Simulation summary

zircon lutetium vanadate | Boltzmann equation in the hybrid HSE06 | proportion of lattice thermal conductivity due to interband phonon tunnelling at 300 K (Boltzmann transport, HSE06) 5.00 % | ratio of κ_L along the most conductive direction to that along the least conductive at 300 K (Boltzmann transport, HSE06) 1.24 | smallest principal value of the lattice thermal conductivity tensor at 300 K (HSE06) 5.97 W/(m K) | HSE06 mean relative line width of the phonon modes at 300 K from the Peierls-Boltzmann equation 2.30 % | HSE06-BTE ⟨κ_l⟩ at 300 K 6.44 W/(m K) [expt.: thermal conductivity 9.77 W/(m K) (zircon type, along c)]
ZnMnSi2O6 (space group C2/c) | Boltzmann equation in the hybrid HSE06 | proportion of lattice thermal conductivity due to interband phonon tunnelling at 300 K (Boltzmann transport, HSE06) 13.79 % | HSE06 mean relative line width of the phonon modes at 300 K from the Peierls-Boltzmann equation 2.63 %
Ba₃Cu₂O₅ (space group Immm, orthorhombic) | Boltzmann equation in the hybrid HSE06 | proportion of lattice thermal conductivity due to interband phonon tunnelling at 300 K (Boltzmann transport, HSE06) 8.06 % | mean fractional phonon linewidth ⟨Γ/ω⟩ at T = 300 K from HSE06 3.5 %
black zinc diphosphide | Boltzmann equation in the hybrid HSE06 | proportion of lattice thermal conductivity due to interband phonon tunnelling at 300 K (Boltzmann transport, HSE06) 0.85 % | ratio of κ_L along the most conductive direction to that along the least conductive at 300 K (Boltzmann transport, HSE06) 1.16 | lowest directional lattice thermal conductivity at 300 K from the Boltzmann transport equation with HSE06 16.98 W/(m K) | HSE06 mean relative line width of the phonon modes at 300 K from the Peierls-Boltzmann equation 0.89 % | κ_l,avg (HSE06, T = 300 K) 17.9 W/(m K) [expt.: ZnP2 (P41212): thermal conductivity 14 W/(m K) (single crystal, 300 K)]
SrCa₂O₃ (space group P-3m1, trigonal) | Boltzmann equation in the hybrid HSE06 | proportion of lattice thermal conductivity due to interband phonon tunnelling at 300 K (Boltzmann transport, HSE06) 3.05 % | ratio of κ_L along the most conductive direction to that along the least conductive at 300 K (Boltzmann transport, HSE06) 1.17 | lowest directional lattice thermal conductivity at 300 K from the Boltzmann transport equation with HSE06 7.78 W/(m K) | HSE06 mean relative line width of the phonon modes at 300 K from the Peierls-Boltzmann equation 2.19 % | κ_l,avg (HSE06, T = 300 K) 8.7 W/(m K)
Ca2Zr7O16 (space group R-3) | Boltzmann equation in the hybrid HSE06 | proportion of lattice thermal conductivity due to interband phonon tunnelling at 300 K (Boltzmann transport, HSE06) 17.00 % | ratio of κ_L along the most conductive direction to that along the least conductive at 300 K (Boltzmann transport, HSE06) 1.04 | lowest directional lattice thermal conductivity at 300 K from the Boltzmann transport equation with HSE06 4.49 W/(m K) | HSE06 mean relative line width of the phonon modes at 300 K from the Peierls-Boltzmann equation 2.87 % | HSE06-BTE ⟨κ_l⟩ at 300 K 4.61 W/(m K) | HSE06 mean lattice thermal conductivity κ_lat at 300 K including boundary scattering in 20 nm grains 2.38 W/(m K)
CdAlBiTe (space group R3m, rhombohedral) | Boltzmann equation in the hybrid HSE06 | proportion of lattice thermal conductivity due to interband phonon tunnelling at 300 K (Boltzmann transport, HSE06) 0.53 % | ratio of κ_L along the most conductive direction to that along the least conductive at 300 K (Boltzmann transport, HSE06) 1.16 | lowest directional lattice thermal conductivity at 300 K from the Boltzmann transport equation with HSE06 6.62 W/(m K) | HSE06 mean relative line width of the phonon modes at 300 K from the Peierls-Boltzmann equation 1.04 % | κ_l,avg (HSE06, T = 300 K) 7.3 W/(m K)
MgNi₄O₈ (space group R-3m, rhombohedral) | Boltzmann equation in the hybrid HSE06 | proportion of lattice thermal conductivity due to interband phonon tunnelling at 300 K (Boltzmann transport, HSE06) 1.00 % | HSE06 mean relative line width of the phonon modes at 300 K from the Peierls-Boltzmann equation 0.70 %
K₂HgSnTe₄ (space group I-42m, tetragonal) | Boltzmann equation in the hybrid HSE06 | proportion of lattice thermal conductivity due to interband phonon tunnelling at 300 K (Boltzmann transport, HSE06) 15.42 % | ratio of the largest to the smallest principal lattice thermal conductivity at 300 K calculated with the HSE06 hybrid functional 3.25 | smallest principal value of the lattice thermal conductivity tensor at 300 K (HSE06) 0.33 W/(m K) | mean fractional phonon linewidth ⟨Γ/ω⟩ at T = 300 K from HSE06 6.2 % | HSE06-BTE ⟨κ_l⟩ at 300 K 0.57 W/(m K)
Mg₄ZnSe₅ (space group R3m, rhombohedral) | Boltzmann equation in the hybrid HSE06 | proportion of lattice thermal conductivity due to interband phonon tunnelling at 300 K (Boltzmann transport, HSE06) 0.93 % | ratio of κ_L along the most conductive direction to that along the least conductive at 300 K (Boltzmann transport, HSE06) 1.40 | lowest directional lattice thermal conductivity at 300 K from the Boltzmann transport equation with HSE06 10.84 W/(m K) | HSE06 mean relative line width of the phonon modes at 300 K from the Peierls-Boltzmann equation 0.78 % | HSE06-BTE ⟨κ_l⟩ at 300 K 13.70 W/(m K) | HSE06 mean lattice thermal conductivity κ_lat at 300 K including boundary scattering in 20 nm grains 3.7 W/(m K)
Ge₅Te₆ (space group R-3m, rhombohedral) | Boltzmann equation in the hybrid HSE06+D3 (remark: relaxed again to a volume 9% smaller than its try's) | proportion of lattice thermal conductivity due to interband phonon tunnelling at 300 K (Boltzmann transport, HSE06) 12.89 % | mean fractional phonon linewidth ⟨Γ/ω⟩ at T = 300 K from HSE06 1.8 %
CuGeON (space group Pmc2₁, orthorhombic) | Boltzmann equation in the hybrid HSE06 | proportion of lattice thermal conductivity due to interband phonon tunnelling at 300 K (Boltzmann transport, HSE06) 0.46 % | ratio of κ_L along the most conductive direction to that along the least conductive at 300 K (Boltzmann transport, HSE06) 1.30 | lowest directional lattice thermal conductivity at 300 K from the Boltzmann transport equation with HSE06 24.96 W/(m K) | HSE06 mean relative line width of the phonon modes at 300 K from the Peierls-Boltzmann equation 0.89 % | κ_l,avg (HSE06, T = 300 K) 28.4 W/(m K)